Simulation summary

rock-salt MnS by optB86b-vdW => E_f -0.6 eV/atom [experimental value: formation enthalpy = -204.2 kJ/mol, or -1.058 eV/atom (298 K)]
eitelite Na2Mg(CO3)2 by DFT-HSE06 => calculated E_g (direct) 6.71 eV
Sr2CuO2Cl2 (#139) by r2SCAN+D3 => spin magnetic moment of Cu 0.50 Bohr magnetons [experimental value: ordered moment = 0.34 μB (K2NiF4 type, single crystal, for Cu, 10 K, neutron diffraction)]
paramelaconite (Cu4O3) by DFT-PBE (remark: in its own antiferromagnetic order) => magnetic moment 0.0 μ_B/atom
rock-salt YbS by r2SCAN+rVV10 (remark: the same as its TO mode, since it is a metal in this method) => wavenumber of the LO mode at the zone centre 236 cm^-1 [experimental value: zone-centre LO phonon = 276 cm⁻¹ (77 K, IR)]
layered LiCoO2 (#166) by DFT-PBEsol => highest zone-centre mode frequency (LO/TO splitting included) 624 cm^-1
K3CdB5O10 (#14), based on the r2SCAN crystal structure by DFT-HSE06 => calculated E_g 5.7 eV
CaTiSiO5 (C2/c) by DFT-r2SCAN => C33 257 GPa, C44 53.9 GPa, C66 72.0 GPa
NaCl-type BaO by revTPSS => cell length a 5.542 Å [experimental value: a = 5.53 Å (rock salt)]
potassium sodium tin selenide K3NaSn3Se8 (#125) by revPBE+D3 => calculated E_g 1.4 eV [experimental value: K3NaSn3Se8 (tetragonal): band gap = 2.2 eV]
fluorite-type LaH2 by LAK => cell length a 5.741 Å [experimental value: a = 5.666 Å (fluorite, 298 K)]
GaMo4S8 (F-43m) by OFR2 => magnetic moment 0.1 μ_B/atom
half-Heusler LuPtBi by RPBE => E_f -0.9 eV/atom
ilmenite NiTiO3 by DFT-PBEsol => high-frequency dielectric constant 9.96
orthorhombic CaGeO3 perovskite by HSE06+D3 => C33 368 GPa, C44 141 GPa, C66 157 GPa
monoclinic Cu2GeS3 (Cc) by PBE0 => incompressibility 74 GPa
1T-TiSe2 (P-3m1) by vdW-DF2 => E_f -1.1 eV/atom
lanthanum silicide La5Si3 (#140) by B3LYP => spin magnetic moment of La 0.10 Bohr magnetons
C15 LuIr2 by DFT-HSE06 => mean atomic volume 17 Å3/atom [experimental value: volume = 17.25 Å³/atom (diffraction)]
rubidium copper vanadium sulfide Rb2CuVS4 (#70), r2SCAN+rVV10 optimized structure by LC-ωPBE => calculated E_g (direct) 7.38 eV
cubic SrTiO3 (Pm-3m) by PET-OMat (a learned potential that was trained on PBE), at its own relaxed structure and not DFT's => mean atomic volume 12 Å3/atom [experimental value: volume = 11.85 Å³/atom (diffraction)]
body-centered cubic Nb by optB86b-vdW => mean atomic volume 18 Å3/atom [experimental value: volume = 17.98 Å³/atom (diffraction)]
rhombohedral KIO3 (#160) by PBE0 => ε_s 9 [experimental value: KIO3 (P1): static permittivity = 16.85 (298 K, at 2 MHz)]
Sn2P2Se6 (P21/c), on the r2SCAN+rVV10 structure by CAM-B3LYP => calculated E_g 4.2 eV [experimental value: band gap = 1.73 eV (single crystal)]
EuZnGeS4 (Fddd) by r2SCAN+rVV10 => energy of cohesion 4.06 eV/atom
rock-salt SrSe by r2SCAN+D4 => cell length a 6.256 Å [experimental value: a = 6.243 Å (NaCl type, 298 K)]
CdI2-type MgI2 (P-3m1) by HSE06+D3 => cell length a 4.086 Å, unit cell dimension c 6.694 Å [experimental value: a = 4.14, c = 6.9 Å (CdI2 type)]
defect chalcopyrite CdIn2Te4, r2SCAN+rVV10 optimized structure by an optimally tuned hybrid with spin-orbit coupling => calculated E_g (direct) 1.59 eV [experimental value: smallest direct gap = 1.25 eV (293 K, unpolarized, optical absorption)]
half-Heusler ZrNiSn (F-43m) by PBE0 => incompressibility 135 GPa
h-HoMnO3 by DFT-HSE06 => E_f -2.9 eV/atom
rock-salt CaO (Fm-3m) by PBE+D3 => high-frequency dielectric constant 3.80 [experimental value: electronic permittivity = 3.28 (NaCl type)]
In (I4/mmm) by DFT-PBE => mean atomic volume 28 Å3/atom [experimental value: volume = 26.14 Å³/atom (diffraction)]